{"formula": "C2TaTi3Zn2", "sg": "P3m1", "xc": "HISS+SOC", "calculated bandgap [eV]": 0.00}
{"formula": "Ta4ZnPbC2", "sg": "P-6m2", "xc": "mBEEF", "electronic DOS in a window of about ±0.2 eV centered on the Fermi energy [states/eV per atom]": 0.471}
{"formula": "B2 CuTi", "sg": "Pm-3m", "xc": "DFT-PBEsol", "remark": "without LO-TO splitting", "highest-frequency Γ mode without LO–TO splitting [cm-1]": 206}
{"formula": "C12H16CdN2O8", "sg": "C2/m", "case": "pressurized to 1.5 GPa", "xc": "r2SCAN+D3(BJ)", "volume [A^3/atom]": 8.8, "measured": "C12H16CdN2O8 (C2/m) at ambient pressure: volume 9.86 Å³/atom (293 K, diffraction)"}
{"formula": "Ba2CoNiSb2", "sg": "P-6m2", "xc": "PBEsol+SOC", "calculated bandgap [eV]": 0.00}
{"formula": "As2TeZn", "sg": "R3m", "xc": "LC-ωPBE", "remark": "doubtful: the step to a band edge, which was taken from another method's bands, may not hold here", "calculated bandgap [eV]": 4.60}
{"formula": "MnNiPt6V", "sg": "Fmm2", "xc": "PET-OMat-S (machine-learned potential)", "volume [A^3/atom]": 14.6}
{"formula": "CoInMn2", "sg": "F-43m", "case": "+3.6% biaxial strain parallel to (001), zero out-of-plane strain", "xc": "DFT-PBEsol", "remark": "doubtful", "average nearest-neighbor distance [Å]": 2.644, "minimum first-shell coordination distance d_min of Mn [Å]": 2.644, "distance from Mn to its farthest first-shell neighbor [Å]": 2.644}
{"formula": "TiC", "sg": "P-6m2", "case": "on the lattice of WC", "xc": "HISS", "electronic DOS in a window of about ±0.2 eV centered on the Fermi energy [states/eV per atom]": 0.091}
{"formula": "Cs2KCrBrCl5", "sg": "I4mm", "xc": "DFT-r2SCAN", "magnetic moment [μB/atom]": 0.30}
{"formula": "SSnTaTe3", "sg": "P3m1", "xc": "r2SCAN+D3(BJ)", "volume [A^3/atom]": 28.0}
{"formula": "Cl6In2KLa", "sg": "R3", "xc": "AM05", "volume [A^3/atom]": 35.8}
{"formula": "L10 FePt", "sg": "P4/mmm", "case": "at 4 GPa", "xc": "WC", "electronic DOS in a window of about ±0.2 eV centered on the Fermi energy [states/eV per atom]": 0.629, "mean Fermi speed [10⁵ m/s]": 5.082, "spin polarization near the Fermi level [%]": -33.60, "max. atomic spin moment ms [μ_B]": 2.794, "magneto-crystalline anisotropy energy (MAE) per volume (positive values favour an easy axis) [MJ/m³]": 17.43, "orbital part of the moment on the most strongly magnetic element [μ_B]": 0.078, "measured": "FePt (L1_0, P4/mmm) at ambient pressure: magnetic anisotropy constant 6.6 MJ/m³ (uniaxial Ku); FePt (P4/mmm): ordered moment 2.8 μB (for Fe, by neutron diffraction, on a bulk sample)"}
{"formula": "BaCuGaPd", "sg": "R3m", "xc": "WC", "electronic DOS in a window of about ±0.2 eV centered on the Fermi energy [states/eV per atom]": 0.642}
{"formula": "AsB4NSb2", "sg": "P3m1", "xc": "DFT-PBEsol", "formation enthalpy [eV/atom]": 0.54}
{"formula": "Y2ScBN4", "sg": "Pmmm", "xc": "PET-MAD-S 1.6 (machine-learned potential)", "volume [A^3/atom]": 12.4}